Calculated properties

| Compound | Space group | System | Method | Remark | Result | experiment |
|---|---|---|---|---|---|---|
| orthorhombic Gd₂BeB₇ | Pmc2₁, No. 26 | - | PBE | - | density 6.06 g/cm³; energy above competing phases 68 meV/atom; cohesive energy 5.96 eV/atom; states at Fermi level 0.15 per eV per atom | - |
| Ni2MoO6 | P-31m | - | r2SCAN+U | - | density 5.90 g/cm³; energy above competing phases 168 meV/atom; states at Fermi level 0.49 per eV per atom | - |
| tetragonal Li₂MgTiO₄ | P4₁22, No. 91 | - | r²SCAN | - | theoretical band gap 3.77 eV | - |
| tetragonal NaAlSi | P4/nmm, No. 129 | - | r²SCAN | - | bulk modulus 44 GPa | - |
| triclinic FeVO₄·H₂O | P-1, No. 2 | - | r2SCAN+U | - | largest atomic moment 3.98 μB; magnetisation 0.00 T; lead of parallel spins over the best other order -9 meV per magnetic atom | - |
| LiScS2 | R-3m | - | r2SCAN+rVV10 | - | theoretical least direct gap 2.79 eV | - |
| orthorhombic Tl₃OI | Pnma, No. 62 | - | r2SCAN+rVV10 | - | density 8.01 g/cm³; energy above competing phases 206 meV/atom; cohesive energy 2.77 eV/atom | - |
| triclinic CsMnS₂ | P-1, No. 2 | - | r²SCAN | - | largest atomic moment 3.37 μB; magnetisation 0.00 T | - |
| monoclinic KGdCuI₅ | C2/c, No. 15 | - | the learned potential PET-OMATPES, at its own relaxed structure and not DFT's | - | volume, as a learned potential alone relaxes it 42.24 Å³ per atom; formation energy, as a learned potential alone relaxes it -1.282 eV per atom; energy above rivals, as a learned potential alone relaxes it 46 meV per atom | - |
| CsPbSb | Imm2 | - | HSE06 | - | theoretical band gap 1.08 eV | - |
| monoclinic BaSrCaAs₂ | P2₁/m, No. 11 | - | r²SCAN | - | density 3.97 g/cm³; cohesive energy 3.71 eV/atom | - |
| AcRu2Ge2 | I4/mmm | - | r²SCAN | - | formation energy -0.71 eV per atom | - |
| orthorhombic RbCu₂FeS₃ | Pmm2, No. 25 | - | r2SCAN+rVV10 | - | volume 19.3 Å³ per atom | - |
| triclinic Li₂MoO₃ (lithium molybdate(IV)) | P-1, No. 2 | - | r2SCAN+U | - | largest atomic moment 1.02 μB; magnetisation 0.00 T; lead of parallel spins over the best other order -110 meV per magnetic atom | - |
| rhombohedral TlBiS₂ (thallium bismuth disulfide) | R-3m, No. 166 | - | r2SCAN+rVV10 | - | bulk modulus 49 GPa | bulk modulus 37.65 GPa (powder, equation of state under pressure) |
| LiFeW3Cl12 | P312 | - | r2SCAN+U+rVV10 | - | theoretical band gap 2.85 eV | - |
| LiTmS2 | R-3m | - | PBE | 4f levels left out | theoretical least direct gap 3.13 eV | - |
| tetragonal bismuth(III) oxyiodide | - | - | HSE06+D3 | - | magnetic moment 0.00 μB per atom | - |
| hexagonal Cs₂Zn₃N₂S | P-62m, No. 189 | - | r²SCAN | - | density 4.22 g/cm³; energy above competing phases 261 meV/atom; cohesive energy 2.51 eV/atom | - |
| Hf2Ta3C3F | P-3m1 | - | r2SCAN+rVV10 | - | volume 13.2 Å³ per atom | - |
| CoTaO4 | C2/m | - | r2SCAN+U | - | magnetic moment 0.00 μB per atom | - |
| CrSeCl | P3m1 | - | PBE | - | density 3.60 g/cm³; cohesive energy 3.56 eV/atom | - |
| orthorhombic KMn₄AsSe₃ | Cmcm, No. 63 | - | r²SCAN | - | largest atomic moment 4.02 μB; magnetisation 0.00 T; lead of parallel spins over the best other order -426 meV per magnetic atom | - |
| tetragonal TiN₂ (titanium dinitride) | I4/mcm, No. 140 | - | PBE | - | formation energy -0.73 eV per atom | - |
| hexagonal Sc₂MgMo₃ | P6₃/mmc, No. 194 | - | PBE | - | volume 18.8 Å³ per atom | - |
| tetragonal EuRuSi | P4/nmm, No. 129 | - | r²SCAN | - | shear modulus 39 GPa; Young's modulus 98 GPa | - |
| LiInO2 | I41/amd | start: r²SCAN | G0W0 from r2SCAN | - | least direct gap by G0W0 from r2SCAN 4.58 eV; excess of the least direct gap over the band gap by G0W0 from r2SCAN 0.66 eV | - |
| monoclinic CsTl₃F₄ | Cm, No. 8 | - | GLLB-SC | - | theoretical band gap in GLLB-SC 5.94 eV | - |
| monoclinic MgSiO₂(OH)₂ | P2₁/c, No. 14 | - | HSE06+D3 | - | formation energy -2.17 eV per atom | - |
| orthorhombic InGeI₃ | Pnma, No. 62 | - | r2SCAN+rVV10 | - | theoretical band gap 1.96 eV | - |
| orthorhombic perovskite scandium chromite | - | - | r²SCAN | - | largest atomic moment 2.32 μB; magnetisation 0.00 T; lead of parallel spins over the best other order -21.5 meV per magnetic atom | ordered moment 2.7 μB (for Cr, at 1.5 K, by neutron diffraction, on a powder) |
| Ruddlesden-Popper Sr₂HfO₄ | I4/mmm, No. 139 | start: r²SCAN | GW (G0W0 from r2SCAN) | - | theoretical band gap 5.92 eV | - |